RhPS (P213) / r²SCAN+rVV10 / highest hole effective mass in any crystal direction: 0.45 m0 / energy separation to the next band at the valence band maximum: 0.28 eV / smallest splitting between the lowest and next conduction bands near the conduction band minimum: 0.12 eV / closest approach in energy of the top valence band to the next lower band around the VBM: 0.00 eV / average effective mass of the heavier carrier: 1.54 m0
PtO2 (Pnma) / QSGW with the vertex / fundamental gap from vertex-corrected quasiparticle self-consistent GW: 2.56 eV / vertex-corrected QSGW direct band gap: 2.56 eV; vs observed: PtO2 (P-3m1): band gap 1.8 eV (nanostructure, quoted from Jin et al.)
monoclinic HfO2 (P21/c) / r2SCAN meta-GGA / calculated band-gap energy: 4.59 eV; vs observed: band gap 5.9 eV
LiAgI2 (P-4m2) / r²SCAN+rVV10 / net spin moment: 0.00 Bohr magnetons per atom
BP (R3m) / r2SCAN meta-GGA / volume: 11.7 Å³ per atom; vs observed: BP (F-43m): volume 11.68 Å³/atom (diffraction)
Cd3Te2Br2 (P-4m2) / r²SCAN+rVV10 / effective mass of electrons: 0.16 m0
W2NiB2 (Immm) / r2SCAN meta-GGA / calculated density: 14.56 g/cm3 / decomposition energy ΔEd (compound minus competing phases): -35 meV per atom / atomisation energy per atom: 7.04 eV atom⁻¹ / DOS at EF: 0.29 per eV per atom
Ge3As2Te6 (R-3m) / r²SCAN with independent particles and optB86b-vdW's gap, where absorption reaches 1 per μm (remark: by direct transitions alone, 0.17 eV above the indirect gap) / absorption onset (α = 1 μm⁻¹): 0.40 eV
LaSnH (Cmcm) / DFT (PBEsol) / room-temperature resistivity: 36.8 μΩ·cm
LiSbN2 (Pmc21) / r²SCAN+rVV10 / formation enthalpy: -0.09 eV atom⁻¹
Mg4O3(CN2) (R-3m) / r2SCAN meta-GGA / volume: 9.7 Å³ per atom
TiRh2Be (Fm-3m) / r2SCAN meta-GGA / room-temperature resistivity: 10.2 μΩ·cm
SrCd2BrCl5 (P3m1) / r²SCAN+D3 / net spin moment: 0.00 Bohr magnetons per atom
double perovskite Sr2CoNbO6 (Fm-3m), temperature: 300 / Boltzmann equation in PBEsol / PBEsol mean lattice thermal conductivity κL at room temperature: 7.41 W m-1 K-1
alpha-Li2O / r2SCAN meta-GGA / volume: 8.0 Å³ per atom; vs observed: volume 8.22 Å³/atom (diffraction)
K2PbO3 (Cmc21) / r²SCAN+rVV10 / net spin moment: 0.00 Bohr magnetons per atom